Computed values

aluminum selenide [Cc, no. 9] was studied in PBE, where its volume equals 26.1 Å³/atom. As measured, Al2Se3 (Cc) has a volume of 24.63 Å³/atom (diffraction). Within optB86b-vdW, PdRb₂S₃ [P2₁/m, no. 11] is found to have a density of 3.76 g/cm³.